Calculations on orthorhombic CuSbSe₂ (Pmn2₁) with PBE+D3(BJ) yield a heat of formation of -0.03 eV/atom. Experiment gives CuSbSe2 (Pnma) a formation enthalpy of -98.49 kJ/mol (powder, 298 K, EMF).